| crystal | space group | observed | theory | calculated VBM–CBM gap [eV] |
|---|---|---|---|---|
| kanonaite (MnAlSiO$_5$) | - | - | r²SCANh | 3.21 |
| Tl2Cu2ZrTe4 | C222 | - | r²SCAN+rVV10 | 0.80 |
| Al$_2$GeTe | I-42d, #122 | - | DD-RSH-CAM with spin-orbit coupling | 1.52 |
| CeInPd2 | P63/mmc | band gap = 0 eV (a metal, no gap) | DFT (r2SCAN) | 0.00 |
| LiSrSb | Pnma, #62 | - | hybrid DFT (HSE06) | 1.21 |
| La$_2$ZnTiO$_6$ | P2$_1$/c, #14 | band gap = 3.9 eV (powder, diffuse reflectance) | hybrid DFT (HSE06) | 4.70 |
| alpha-GaAsO$_4$ | - | - | an optimally tuned hybrid with spin-orbit coupling | 6.88 |
| Ca$_8$Y$_7$Bi$_8$InSe$_{32}$ | C2/m, #12 | - | HSEsol | 1.56 |